Simulation summary

Calculations on PbCdSn2TeSe3 (space group Pmmm) with DFT (r2SCAN) yield a density ρ of 6.851 g/cc, a mean distance to the closest neighbouring atom of 2.980 Å, a unit-cell parameter a of 4.298 Å, a b-axis lattice constant of 6.052 Å, a length of lattice vector c of 8.587 Å and an average distance from Se to its 6 nearest neighbors of 3.024 Å.
With DFT-PBEsol, we obtain for Hg4Zn4Se7S (space group P1) a heat of formation of -0.4 eV/atom.
With hybrid DFT (HSE06), we obtain for tetragonal ZrMg (space group P4/nmm) (remark: doubtful: it includes the strain energy of another functional's geometry) a heat of formation of 0.0 eV/atom.
Calculations on cubic ordered GaSb₀.₇₅P₀.₂₅ (space group P4̄3m) with mBEEF yield a calculated energy band gap of 0.2 eV.
With hybrid DFT (HSE06), we obtain for cubic Ru₄V₃Zr (space group Im3̄m) a calculated energy band gap of 0.0 eV.
With DFT-PBEsol, we obtain for orthorhombic Zn₂MgSeTe₂ (space group Imm2) (remark: doubtful) a static dielectric constant ε_0 of 10.
With r²SCAN+rVV10, we obtain for trigonal V₂ZrS₄Se₂ (space group P3̄m1) a total magnetic moment per atom of 0.2 μ_B/atom.
Calculations on Mg3Zn3S4Se2 (space group P3m1) (on the lattice of Cd3Zn3S4Se2) with DFT-PBEsol yield a calculated energy band gap of 1.5 eV.
Calculations on rhombohedral Al₃Ga₄NP₆ (space group R3m) with DFT-PBEsol yield a calculated smallest direct gap of 0.435 eV.
With GW (G₀W₀@r²SCAN), we obtain for monoclinic PbGa₂HgBr₄ (space group C2/m) a calculated smallest direct gap of 2.925 eV.
Calculations on tetragonal GaBP₂ (space group P4̄m2) (under uniaxial strain of +1% in the [001] direction) with DFT-PBEsol yield an E_strained − E_unstrained of 0.892 meV per atom and a uniaxial tensile stress (negative in compression) of 1.898 GPa.
Calculations on SiGe (space group P3m1) (+3% biaxial strain in the (0001) plane) with PET-MAD-S 1.6 (machine-learned potential) yield an average volume per atom of 22 Å³/atom.
With HSE03+SOC, we obtain for monoclinic Ge₃Pb₃C₂ (space group Cm) a calculated energy band gap of 0.0 eV.
Calculations on tetragonal CuBaGe₃ (space group I4mm) with rev-vdW-DF2 yield a lowest optical-branch frequency at the BZ center (negative for an imaginary mode) of 86.29 cm^-1.
With r²SCAN+D3(BJ), we obtain for LaBr2 (space group R3m) a unit-cell parameter a of 4.109 Å, a length of lattice vector c of 20.77 Å, a density ρ of 4.898 g/cc, a mean distance to the closest neighbouring atom of 3.044 Å, a shortest Br–X distance (X in the first shell) of 3.044 Å and a maximum distance from Br to its first-shell neighbors of 3.044 Å.
Calculations on cubic CuRhZrMg (space group F4̄3m) with rSCAN yield a heat of formation of -0.4 eV/atom.
Calculations on orthorhombic Al₄Rh₃Ru (space group Pmmm) with hybrid DFT (HSE06) yield a bulk modulus of 222 GPa.
Calculations on orthorhombic PbGe₂S₂Se (space group Cmc2₁) (fixed PbSn₂S₂Se cell) with DFT-PBEsol (remark: without LO-TO splitting) yield a maximum zone-center phonon frequency (no LO-TO splitting) of 284 cm^-1.
Calculations on CuZnAs (space group P63mc) (+2.4% biaxial strain in the (11-20) plane, other dimensions held) with hybrid DFT (HSE06) yield a lowest optical-branch frequency at the BZ center (negative for an imaginary mode) of 41.24 cm^-1.
With DFT (r2SCAN), we obtain for tetragonal Rh₂CaMgGe₂ (space group P4mm) an intrinsic resistivity at 300 K of 42 μΩ cm.
Calculations on monoclinic CaC₂N₂Se₂ (space group C2/c) (under uniaxial strain of +2.4% in the [010] direction) with r²SCAN0 yield a calculated smallest direct gap of 5.159 eV.
Calculations on 2H-gold (under uniaxial strain of -1% in the [112̄0] direction) with r²SCAN+D3(BJ) yield an average volume per atom of 17 Å³/atom. Measurements on unstrained Au (P63/mmc) find a volume of 17.77 Å³/atom (diffraction).
With DFT (r2SCAN), we obtain for orthorhombic BaSi₆N₈O (space group Imm2) a static dielectric constant ε_0 of 12.
With DFT (LDA), we obtain for tetragonal MgCaS₂ (space group P4/mmm) a bulk modulus of 74 GPa.
Calculations on tetragonal Zr₂SiGeO₈ (space group I4̄m2) with DFT-PBEsol yield a lowest optical-branch frequency at the BZ center (negative for an imaginary mode) of 113.2 cm^-1.
With DFT (r2SCAN), we obtain for trigonal SnHfSe₂Te₂ (space group P3̄m1) (under uniaxial strain of -3.6% in the [0001] direction) a DOS within ~0.2 eV of E_F of 0.137 states/eV per atom.
With DSH, we obtain for trigonal elemental sulfur (S) (space group P3₂21) ([0001] axis strained by +1.5%, remaining dimensions unchanged) a calculated energy band gap of 4.0 eV. Measurements on unstrained S (Fddd) find a band gap of 2.65 eV (298 K).
With DFT-PBEsol, we obtain for LiCuSc2Se4 (space group I-42m) (+3.6% shear strain between [100] and [001]) a lowest optical-branch frequency at the BZ center (negative for an imaginary mode) of 49.86 cm^-1, a mean clamped-ion dielectric constant of 7.079 and a mean long-wavelength refractive index of 2.661.
With DFT (r2SCAN), we obtain for monoclinic V₂NiTe₄ (space group C2/m) a mean distance d_avg of the 6 nearest atoms from the Ni site of 2.670 Å.
With r²SCAN+rVV10, we obtain for Ba4Zr3PbO12 (space group Im-3m) (+1.6% uniaxial strain along [111], other dimensions held) an E_strained − E_unstrained of 3.160 meV per atom and a uniaxial tensile stress (negative in compression) of 4.182 GPa.
Calculations on RhIn2 (space group Fm-3m) (on the lattice of AuIn2) with DFT (LDA) (remark: without LO-TO splitting) yield a maximum zone-center phonon frequency (no LO-TO splitting) of 125 cm^-1.
Calculations on zinc-blende AlAs (space group F-43m) (-2% biaxial strain in the (111) plane) with PBEsol+D4 yield a static dielectric constant ε_0 of 11. As measured, unstrained AlAs (zincblende, F-43m) has a static permittivity of 10.